Task: estimate the revTPSS result for γ-CuBr (space group F-43m).
Answer: lattice constant a 5.651 Å
Experiment gives CuBr (F-43m) a = 5.69 Å (γ, 298 K).

Q: What does PBE0 give for Bi2Mo2O9 (space group P21/c, monoclinic)?
A: The lattice constant a is 11.951 Å, the lattice constant b is 10.870 Å, the lattice constant c is 16.962 Å and the cell angle β is 134.64 degrees.

Q: What does HSE06+D3 give for B20 FeSi?
A: The lattice constant a is 4.427 Å.
Experiment gives it a = 4.485 Å (cubic FeSi-type).

Task: estimate the DFT-PBEsol result for stannite Cu2CdSnSe4 (space group I-42m, tetragonal).
Answer: lattice constant a 5.806 Å and lattice constant c 11.392 Å
In the lab, Cu2CdSnSe4 (I-42m) shows a = 5.819 Å (tetragonal).

Task: estimate the DFT-r2SCAN result for SbSBr (space group Pnma, orthorhombic).
Answer: lattice constant a 8.512 Å, lattice constant b 3.974 Å and lattice constant c 10.055 Å
Experimentally, it has a = 8.2, b = 3.95, c = 9.7 Å (diffraction, on the paper's own axes).

Task: estimate the DFT (LDA) result for ZnTa2O6 (space group P42/mnm).
Answer: lattice constant a 4.695 Å and lattice constant c 9.083 Å

Q: What does optB86b-vdW give for Tl2O (space group R-3m, rhombohedral)?
A: The lattice constant a is 3.552 Å and the lattice constant c is 38.149 Å.
Experiment gives it a = 3.516, c = 37.67 Å (trigonal).

Q: What does PBE0 give for LaNiC2 (space group Amm2, orthorhombic)?
A: The lattice constant a is 3.962 Å, the lattice constant b is 4.530 Å and the lattice constant c is 6.154 Å.
Experimentally, LaNiC2 (Amm2) has a = 3.96, b = 4.564, c = 6.203 Å (orthorhombic Amm2, powder XRD, on the paper's own axes).

Q: What does optB88-vdW give for ScCl3 (space group R-3, rhombohedral)?
A: The lattice constant a is 6.356 Å and the lattice constant c is 17.554 Å.
Experimentally, ScCl3 (R-3) has a = 6.39, c = 17.82 Å (DO5).

Q: What does r2SCAN+D4 give for delta-TaN (space group Fm-3m, cubic)?
A: The lattice constant a is 4.389 Å.
Measurements on it find a = 4.336 Å (δ, NaCl type, 298 K).

Task: estimate the AM05 result for hexagonal VB2.
Answer: lattice constant a 2.980 Å and lattice constant c 2.976 Å
In the lab, VB2 (P6/mmm) shows a = 2.998, c = 3.057 Å (AlB2 type).

Q: What does r2SCAN+D4 give for chalcopyrite LiInTe2?
A: The lattice constant a is 6.457 Å and the lattice constant c is 12.615 Å.
Measurements on it find a = 6.418, c = 12.498 Å (chalcopyrite).

Task: estimate the optB88-vdW result for K2Sn2S5 (space group C2/c).
Answer: lattice constant a 11.153 Å, lattice constant b 7.724 Å, lattice constant c 11.704 Å and cell angle β 107.95 degrees

Task: estimate the PBE0 result for Bi3O4Cl (space group C2/c, monoclinic).
Answer: lattice constant a 19.501 Å, lattice constant b 5.708 Å, lattice constant c 5.757 Å and cell angle β 105.38 degrees

Q: What does MS2 give for chalcopyrite CuInS2 (space group I-42d, tetragonal)?
A: The lattice constant a is 5.524 Å and the lattice constant c is 11.138 Å.
When CuInS2 (I-42d) is measured, a = 5.528, c = 11.08 Å (chalcopyrite, 298 K).

Q: What does rev-vdW-DF2 give for LiGaSe2 (space group Pna21)?
A: The lattice constant a is 6.908 Å, the lattice constant b is 8.262 Å and the lattice constant c is 6.617 Å.
When it is measured, a = 6.832, b = 8.237, c = 6.535 Å (diffraction, on the paper's own axes).